{"compound": "hexagonal sodium phosphide", "space_group": "P63/mmc", "method": "PBE0", "computed Eg (direct) [eV]": 1.785}
{"compound": "Ge2SSe", "space_group": "Amm2", "method": "HSE06@PBE", "computed Eg (direct) [eV]": 1.218, "lab value": "Ge2SSe (alloy, Pnma): smallest direct gap 1.38 eV (polarised absorption and photoreflectance)"}
{"compound": "LaYGeI2", "system": "two-dimensional crystal, strained +1.5% along both in-plane axes", "method": "HSE06@PBE", "computed Eg (direct) [eV]": 1.107}
{"compound": "KScSn2O6", "space_group": "P4/mmm", "method": "HSE", "computed Eg (direct) [eV]": 3.959}
{"compound": "KScPBr", "space_group": "R3m", "method": "HSE", "computed Eg (direct) [eV]": 3.131}
{"compound": "3R-molybdenum diselenide", "system": "ε_biax = +1% in the (0001) plane", "method": "GGA-PBEsol", "computed Eg (direct) [eV]": 1.403, "lab value": "unstrained MoSe2 (2H, P63/mmc): smallest direct gap 1.6 eV"}
{"compound": "CsRbMg2Br6", "space_group": "P-6m2", "system": "with the lattice vectors of CsRbMg2Cl6", "method": "HSE06@PBE", "computed Eg (direct) [eV]": 5.396}
{"compound": "LiAsF6 (lithium hexafluoroarsenate)", "space_group": "R-3", "system": "uniaxially strained by -3% along [11-20]", "method": "PBE0@PBE", "computed Eg (direct) [eV]": 8.411}
{"compound": "AlCl3", "space_group": "Cmcm", "method": "PBE+D3(BJ)", "computed Eg (direct) [eV]": 2.977}
{"compound": "YAl4GaN6", "space_group": "P3m1", "method": "HSE06@PBE", "computed Eg (direct) [eV]": 3.889}
{"compound": "monoclinic cadmium orthotellurate", "system": "ε_biax = +2% in the (001) plane", "method": "GGA-PBE", "computed Eg (direct) [eV]": 0.538}
{"compound": "CuAu-I-type Ga2SbAs", "method": "HSE", "computed Eg (direct) [eV]": 0.443, "lab value": "GaAs0.5Sb0.5 (alloy, F-43m): band gap 0.81 eV"}
{"compound": "wurtzite indium(III) phosphide", "system": "P = 0.5 GPa", "method": "HSE06@PBE", "computed Eg (direct) [eV]": 1.189, "lab value": "InP (P63mc): band gap 1.42 eV (nanostructure, 300 K, photoluminescence)"}
{"compound": "Be3ZnO4", "space_group": "Amm2", "system": "uniaxially strained by +2.25% along [010]", "method": "HSE06@PBE", "computed Eg (direct) [eV]": 5.388}
{"compound": "Cs2TiBrI5", "space_group": "I4mm", "method": "HSEsol", "computed Eg (direct) [eV]": 1.624}
{"compound": "Pb2ZrSnS6", "space_group": "Cm", "method": "mBJ", "computed Eg (direct) [eV]": 2.072}
{"compound": "In4HfZrSi2O14", "space_group": "Cm", "system": "with the lattice vectors of Y4HfZrSi2O14", "method": "HSEsol", "computed Eg (direct) [eV]": 4.184}
{"compound": "VReS4", "system": "sheet, +4.5% uniaxial strain along a shortest lattice vector, other dimensions held", "method": "revPBE", "computed Eg (direct) [eV]": 1.123}
{"compound": "cubic perovskite calcium tin oxide", "space_group": "Pm-3m", "method": "HSE", "computed Eg (direct) [eV]": 4.038}
{"compound": "CaFCl", "space_group": "P63/mmc", "method": "PBE+D3(BJ)", "computed Eg (direct) [eV]": 5.689}
{"compound": "H4NF", "space_group": "P63mc", "method": "HSE", "computed Eg (direct) [eV]": 8.037}
{"compound": "MgY2Te4", "space_group": "P-6m2", "system": "ε_biax = +2% in the (0001) plane", "method": "revPBE", "computed Eg (direct) [eV]": 1.302}
{"compound": "Zn2STe", "space_group": "P3m1", "system": "at 1.5 GPa", "method": "WC", "remark": "doubtful: the gap is so narrow that the bands may be crossed or inverted", "computed Eg (direct) [eV]": 0.130}
{"compound": "Pb2ZrSnO6", "space_group": "Amm2", "system": "(001)-plane biaxial strain: +2%, cell clamped out of plane", "method": "HSE06@PBE", "computed Eg (direct) [eV]": 3.333}